Simulation summary

Task: estimate the DFT (PBE) result for rhombohedral Al₄C₃ (at 20 gigapascals).
Answer: computed E_gap 1.28 eV
Experiment gives Al4C3 (R-3m) at ambient pressure a band gap of 2.3 eV (single crystal, optical absorption).